DFT results

Crystal & Symmetry & Case & Theory & Remark & Result & measured \\
\hline
C$_6$H$_9$GaF$_3$NO & P2$_1$/c & - & SevenNet-l3i5+D3(BJ) (machine-learned potential) & - & min. optical phonon freq. at Γ (imag. as negative) 27.86 cm^-1 & - \\
NaBaVF$_6$ & P312 & +0.5% biaxial strain in the (0001) plane & SevenNet-l3i5 (machine-learned potential) & - & energy relative to the unstrained structure 0.148 meV per atom; average in-plane stress (σ$_{xx}$ + σ$_{yy}$)/2 (tensile > 0) 0.279 GPa & - \\
Hf$_3$TiS$_2$Se$_6$ & P3m1 & - & MACE-MPA-0+D3(BJ) (machine-learned potential) & - & stiffness matrix element C44 10.33 GPa; ν$_{VRH}$ 0.204 & - \\
Ag$_3$Ga$_2$FeSeS$_5$ & P1 & - & PET-OMat-S (machine-learned potential) & - & bulk modulus K 59 GPa & - \\
L12 TiPt$_3$ & Pm$\bar{3}$m & +1% uniaxial strain along [001] & DFT-r2SCAN & - & calculated electronic band gap 0.00 eV & - \\
W2Ta3Ni & Cm & - & DFT-HSE06 & - & mean atomic volume 16.2 Å^3/atom & - \\
Sr$_2$FeZnO$_6$ & Fm$\bar{3}$m & at 3 GPa & DFT-PBEsol & - & reflectivity at 589 nm 40.03 %; refractive index n (λ = 589 nm) 3.054; extinction coefficient at 589 nm 1.984; refractive index n (λ = 193 nm) 1.631; extinction coefficient at 193 nm 0.212 & - \\
NbMoTe$_4$ & P$\bar{3}$m1 & +2% biaxial strain in the (0001) plane & rev-vdW-DF2 & doubtful: two programs disagree under rev-vdW-DF2 & energy relative to the unstrained structure 7.976 meV per atom & - \\
K$_5$AgAs$_2$ & R$\bar{3}$m & - & DFT-r2SCAN & without LO-TO splitting & highest optical phonon frequency at Γ 208 cm^-1 & - \\
Ca2Co2CuO5 & Amm2 & - & optPBE-vdW & - & calculated electronic band gap 0.00 eV & - \\
Pb$_2$SnZnTe$_4$ & R$\bar{3}$m & - & DFT-r2SCAN & - & mass density 7.377 g/cc; mean distance to the closest neighbouring atom 3.105 Å; cell length a 4.436 Å; length of lattice vector c 43.95 Å; ⟨d⟩ from the Zn site to its 6 NNs 2.968 Å & - \\
CsCl-type VRu & - & - & HSE12 & - & mean atomic volume 13.0 Å^3/atom & volume 13.50 Å³/atom (diffraction) \\
Ni & - & - & DFT-PBEsol & - & magnetic moment per atom 0.65 μB per atom & saturation moment per atom 0.61 μB (fcc) \\
MgCd$_2$Zn$_2$O$_5$ & I$\bar{4}$m2 & +0.8% biaxial strain in the (001) plane & DFT-r2SCAN & - & cell length a 3.371 Å; length of lattice vector c 23.88 Å; mass density 5.626 g/cc; mean distance to the closest neighbouring atom 2.028 Å; min. Cd–1NN distance 2.197 Å; longest Cd–neighbour distance in the first coordination sphere 2.200 Å & - \\
pyrite-type PtN$_2$ & - & +0.5% uniaxial strain along [001] & mTASK & - & electron band mass 0.49 m₀ & - \\
Fe$_2$CoAl$_2$Ga$_2$ & Fmmm & -4.5% biaxial strain in the (001) plane, other dimensions held & DFT-HSE06 & - & calculated electronic band gap 0.00 eV & - \\